Computed values

Nd$_{2}$InTl (space group P4/mmm) by GGA-PBEsol → net magnetic moment 1.96 μB/atom
Mn2CoRhZn4 (space group No. 123), superlattice with a 2 + 2 repeat by HSEsol → net magnetic moment 1.25 μB/atom
Mn$_{2}$FePb$_{3}$ (space group Cmmm) by r²SCAN → net magnetic moment 1.47 μB/atom
CrCoGa (space group I4mm) by GGA-PBEsol → net magnetic moment 0.05 μB/atom
Co$_{2}$InS$_{2}$ (space group I4/mmm) by vdW-DF2 → net magnetic moment 0.31 μB/atom
hcp Ni by vdW-DF → net magnetic moment 0.61 μB/atom; vs experiment: Ni (fcc, Fm-3m): saturation moment per atom 0.615 μB (0 K)
CoCu3 (space group I4/mmm) by HSE06 → net magnetic moment 0.49 μB/atom
Zn$_{3}$Ir$_{3}$Co$_{2}$ (space group Pmmm), 1/1 superlattice by GGA-PBEsol → net magnetic moment 0.43 μB/atom
HfFeIr$_{2}$Co$_{2}$Al$_{2}$ (space group P-4m2) by optB86b-vdW → net magnetic moment 0.68 μB/atom
CrSCl, isolated sheet, two monolayers in the same orientation, chlorine above chromium by TM (remark: doubtful) → net magnetic moment 0.00 μB/atom
Mg$_{2}$Cd$_{2}$CoCu$_{3}$ (space group P4mm), 1/1 superlattice by PBEsol+SOC → net magnetic moment 0.12 μB/atom
Fe$_{4}$MnCoPt$_{4}$Ni$_{2}$ (space group P4mm), 1/1 superlattice by r²SCAN → net magnetic moment 1.78 μB/atom
Co2CuSn (space group Amm2) by SOGGA → net magnetic moment 0.29 μB/atom
HfTaMn2 (space group P4/mmm) by LDA → net magnetic moment 0.00 μB/atom
Co4Fe2AlGa (space group Pmmn), 2 + 2 superlattice by LDA → net magnetic moment 1.21 μB/atom
inverse Heusler Fe$_{2}$CoGa by MS-PBEl → net magnetic moment 1.45 μB/atom; vs experiment: Fe2CoGa (L2_1, Fm-3m): saturation moment per atom 1.27 μB
MnCu4ZnAl2 (space group P4/mmm) by PBEsol+SOC → net magnetic moment 0.39 μB/atom
L12 CrPt$_{3}$ by rSCAN → net magnetic moment 0.78 μB/atom; vs experiment: saturation moment per atom 0.545 μB (Cu3Au type, 0 K, ordered state)
CeCuSi (space group P6$_{3}$/mmc) by LDA → net magnetic moment 0.25 μB/atom; vs experiment: net moment 0.4 μB/atom (roughly, extrapolated to zero field, at 4.2 K, by high-field magnetisation, on a powder)
Cu$_{2}$AlFeS$_{4}$ (space group I-4) by r²SCAN → net magnetic moment 0.62 μB/atom
Mn2FeNi (space group Cmmm) by r2SCAN-L → net magnetic moment 0.77 μB/atom
Cr3Co (space group Pm-3n) by r²SCAN → net magnetic moment 0.69 μB/atom
CsCl-type NdHg by r2SCAN+SOC (remark: doubtful: differences from other cells or methods may come from unequal k-meshes, smearings or other settings) → net magnetic moment 1.86 μB/atom
ZrMnCoPb (space group F-43m) by GGA-PBEsol (remark: not the ground state; doubtful: the cells may be in different spin or electronic states, so their differences needn't come from the stated change) → net magnetic moment 0.91 μB/atom